r²SCAN, with faces that a learned potential relaxed and DFT didn't predicts that BaGaSiH in P3m1, no. 156 (face: (0 0 1)) has a formation energy of a 5 nm particle, from slabs that a learned potential relaxed and DFT didn't of -0.382 eV per atom.
r²SCAN+rVV10 predicts that K3Ir4As4 in I-43m has a theoretical band gap of 0.00 eV.
r2SCAN meta-GGA predicts that Si: silicon with 2 Si added, structure d065af has an energy from the start of -0.25 eV.
r2SCAN meta-GGA predicts that Na2SnF6 in P-31m, no. 162 (anion: F) has an energy of hydrolysis to HF of 0.52 eV per H₂O.
HSE06+D3 gives SrGa2Se4 in Cccm, no. 66 an energy of formation of -1.23 eV per atom.
r2SCAN meta-GGA gives a SrRh2P2(001) slab in I4/mmm, no. 139 a surface energy of 0.77 J/m².
In the lab, ThOS (P4/nmm) shows a volume of 17.66 Å³/atom (diffraction). r2SCAN meta-GGA gives ThOS in P4/nmm, no. 129 a volume of 17.9 Å³ per atom.
r²SCAN ΔSCF with a full core hole predicts that the H3C–Si–Si–NH2 dimer with one O atom inserted into the dimer bond has a O 1s shift of -0.86 eV and a Si 2p shift of the left atom of 1.14 eV.